Calculated properties

GeScSbSe2Te2 [I-4m2, No. 119]
functional: DFT (PBE)
remark: doubtful
density of states N(E) averaged over approximately E_F ± 0.2 eV: 0.156 states/eV per atom

HfWS2Se2 [P3m1]
functional: PBE+D3(BJ)
density of states N(E) averaged over approximately E_F ± 0.2 eV: 0.161 states/eV per atom

Cu4CdO5 [Cm, No. 8]
functional: DFT (PBE)
density of states N(E) averaged over approximately E_F ± 0.2 eV: 0.960 states/eV per atom
highest spin moment of any atom: 0.002 μB

MgCuZn2O4 [P3m1]
functional: WC
density of states N(E) averaged over approximately E_F ± 0.2 eV: 0.405 states/eV per atom
spin polarization near the Fermi level: -40.73 %
highest spin moment of any atom: 0.254 μB

manganese aluminum boride MAB phase [Cmmm, No. 65]
functional: DFT (PBEsol)
density of states N(E) averaged over approximately E_F ± 0.2 eV: 0.538 states/eV per atom
spin polarization near the Fermi level: 20.05 %
highest spin moment of any atom: 0.357 μB
direction-averaged ω_p: 2.647 eV
(ρλ)_avg over directions: 17.76 10⁻¹⁶ Ω m²
experiment: ordered moment 0.71 μB (for Mn, 1.6 K, neutron powder diffraction)

antiperovskite SnCo3C [Pm-3m, No. 221], -1.2% biaxial strain in the (001) plane
functional: r2SCAN meta-GGA
density of states N(E) averaged over approximately E_F ± 0.2 eV: 0.394 states/eV per atom
spin polarization near the Fermi level: -38.54 %
highest spin moment of any atom: 1.026 μB

InCuAgNi [Pmmm, No. 47], on the lattice of PtAgCuIn
functional: DFT (PBEsol)
density of states N(E) averaged over approximately E_F ± 0.2 eV: 0.520 states/eV per atom
average Fermi velocity: 5.707 10⁵ m/s
highest spin moment of any atom: 0.000 μB

WNbSe3Te [P3m1, No. 156], -2% biaxial strain in the (0001) plane
functional: vdW-DF
density of states N(E) averaged over approximately E_F ± 0.2 eV: 0.513 states/eV per atom